Computed values

Formula	Space group	System	Theory	Remark	Workfunction [eV]	lab value
VTaC2	P4/mmm	(110) surface, 10.9 Å film	r2SCAN meta-GGA	-	3.8	-
(111)-oriented Al3Cu surface	Pm-3m, No. 221	11.4 Å film	GGA-PBE	-	4.0	-
(110)-oriented CaF2-type CoSi2 surface	-	3.8 Å film	GGA-PBE	-	4.7	CoSi2 (Fm-3m): work function 4.55 eV (polycrystal)
(110)-oriented ordered In0.5Ga0.5 surface	Pm-3m, No. 221	15.0 Å film	GGA-PBEsol	-	4.1	-
FeLiAs	-	(100) thin film, about 8 Å thick, with Cd for the outermost Li	GGA-PBE	-	4.4	-
HfVGe	I4/mmm	(001) surface, 14.4 Å film	DFT-LDA	-	3.5	-
2H-TaS2	-	ultrathin sheet, 3 layers	DFT-LDA	-	6.2	TaS2 (P63/mmc): work function 5.6 eV
ordered In0.5Ga0.5O	-	Cd(In) center in a sheet, 11.1% Cd	GGA-PBE	doubtful	5.3	-